HgCuSTe (P-4m2, #115)
functional: MACE-MPA-0 (machine-learned potential)
second-order elastic constant C44: 6.77 GPa
Poisson's ratio (Voigt–Reuss–Hill average): 0.419
polycrystalline longitudinal sound velocity: 2.918 km/s
polycrystalline transverse sound velocity: 1.091 km/s
Debye temperature (elastic): 124.3 K

WSiO₄ (I4₁md, #109)
functional: MACE-MPA-0 (machine-learned potential)
remark: without LO-TO splitting
highest optical phonon frequency at Γ: 821 cm^-1

NiSn (Pnma)
functional: DFT-LDA
density of states within about 0.2 eV of the Fermi energy: 0.285 states/eV per atom

GdAu₂ (P6/mmm, #191), at 3 GPa
functional: LDA+U
density of states within about 0.2 eV of the Fermi energy: 0.665 states/eV per atom
electron spin polarization in an energy window around E_F: -1.96 %
highest spin moment of any atom: 6.981 μ_B

pyrochlore AgTaO3 (Fd-3m)
functional: HSE
theoretical smallest direct gap: 3.174 eV

ordered PtNiSi₀.₅Ge₁.₅ (Pm, #6), +1.2% uniaxial strain along [010]
functional: GGA-PBE
density of states within about 0.2 eV of the Fermi energy: 0.331 states/eV per atom
strain energy per atom: 0.734 meV per atom
σ (uniaxial, tension positive): 1.240 GPa

NbSe2, sheet, +1% biaxial strain in its plane
functional: DFT-LDA
E_vac − E_F: 5.82 eV

B3N2As (P-6m2), on the lattice of B3N2P
functional: rev-vdW-DF2
⟨d_NN⟩: 1.715 Å
⟨d_NN⟩ (As site, 3-fold coordination): 2.254 Å

CoAl (C2/m, #12), no spin
functional: LDA (VWN)
remark: doubtful: it includes the strain energy of another functional's geometry
total energy with respect to the ferromagnetically initialised solution: -5.48 meV per Co atom

B2 CoFe (Pm-3m, #221)
functional: GGA-PBEsol
net magnetic moment μ: 2.25 μ_B/atom
experimental value: saturation moment per atom 2.5 μB (ordered CsCl type, 298 K, atomically ordered, approximate value)

TiSe₂, nanosheet
functional: GGA-PBE
density of states within about 0.2 eV of the Fermi energy: 0.274 states/eV per atom
average two-dimensional elastic modulus E_2D: 58.05 N/m

PbZrO₃ (Amm2, #38), -1% uniaxial strain along [010]
functional: PET-OMat-S (machine-learned potential)
cell volume per atom: 14.9 Å³/atom
experimental value: unstrained PbZrO3 (Amm2): volume 14.36 Å³/atom (diffraction)

Sr₂TiSnO₆ (P4/mmm, #123), at 8 GPa
functional: vdW-DF-C09
remark: doubtful
reciprocal of the direction-averaged inverse hole effective mass: 1.221 m_0

HfNbP2 (P-3m1), P-3m1 order with 25% unlike pairs
functional: PET-MAD-S 1.6 (machine-learned potential)
cell volume per atom: 17.1 Å³/atom

TiPd₄AlI₂ (Imm2, #44), +1.2% biaxial strain in the (001) plane
functional: PBE+D3(BJ)
cell volume per atom: 20.1 Å³/atom

β-Si₃N₄, +1% biaxial strain in the (10-10) plane, other dimensions held
functional: PBE+D3(BJ)
theoretical smallest direct gap: 4.241 eV
experimental value: unstrained Si3N4 (cubic spinel, Fd-3m): band gap 4.8 eV (powder, soft X-ray absorption and emission spectroscopy)